Computed values

With SOGGA11, we obtain for trigonal V2C [P-31m] (remark: without LO-TO splitting) a highest Γ-point phonon frequency of 676 cm⁻¹.
With r²SCAN, we obtain for tetragonal CrRh4 [I4/m] (+1% uniaxial strain along [100], other dimensions held) a net magnetic moment μ of 0.34 μ_B/atom.
Calculations on orthorhombic TaNbMo [Imma] with SevenNet-0 (machine-learned potential) yield a heat of formation of -0.04 eV atom⁻¹.
With GGA-PBEsol, we obtain for tetragonal HfMo5 [P4/mmm] an average volume per atom of 16.1 A^3/atom.
Calculations on tetragonal ordered Mg0.4Zn0.6Te [I-4m2] with LDA yield a calculated energy band gap of 1.50 eV.
Experiment gives Ba0.5Ca0.5Ga2O4 (Imm2) at ambient pressure a volume of 14.01 Å³/atom (293 K, diffraction). With GGA-PBEsol, we obtain for orthorhombic ordered Ba0.5Ca0.5Ga2O4 [Imm2] (at 10 GPa) an average volume per atom of 12.6 A^3/atom.
With PET-OMat-S (machine-learned potential), we obtain for CoAu2CuSn2 [Immm] (remark: not the ground state; without LO-TO splitting) a highest Γ-point phonon frequency of 184 cm⁻¹.
Calculations on monoclinic Ag3BiS4 [C2/m] with TASK yield a density of electronic states g(E) within roughly 0.2 eV on either side of the Fermi level of 0.359 states/eV per atom.
Calculations on Ba2TlVO6 [I4/m] with HSE (remark: doubtful) yield a calculated minimum direct band gap of 2.781 eV, a directionally averaged hole effective mass (harmonic mean) of 0.707 m₀, a G_Hill of 69.96 GPa, a Young's modulus (Voigt–Reuss–Hill average) of 181.5 GPa, a C11 of 243.7 GPa and a C12 of 99.18 GPa.
Calculations on orthorhombic ordered Na0.8Cs0.2I [Immm] with r2SCAN+D4 yield a directionally averaged hole effective mass (harmonic mean) of 1.167 m₀.
With r2SCAN+rVV10, we obtain for trigonal Sc2Se3 [P-3m1] a directionally averaged hole effective mass (harmonic mean) of 0.688 m₀.
Calculations on tetragonal InBSb2 [P-4m2] (+1% uniaxial strain along [100]) with HSE yield an average volume per atom of 25.7 A^3/atom.
With HSE, we obtain for hexagonal YAuIn [P-62m] a calculated energy band gap of 0.00 eV.
With GGA-PBEsol, we obtain for triclinic ordered PtI0.5Br1.5 [P1] a calculated energy band gap of 1.13 eV.
With OFR2, we obtain for monoclinic CaLa2CoNi [Pm] a density of electronic states g(E) within roughly 0.4 eV on either side of the Fermi level of 0.934 states/eV per atom and a ΔH_mix relative to CaLa2Ni2 (Cmmm) and CaLa2Co2 (Cmmm) of 7.916 meV atom⁻¹.
With GGA-PBEsol, we obtain for hexagonal AuCu5 [P-62m] a heat of formation of 0.00 eV atom⁻¹.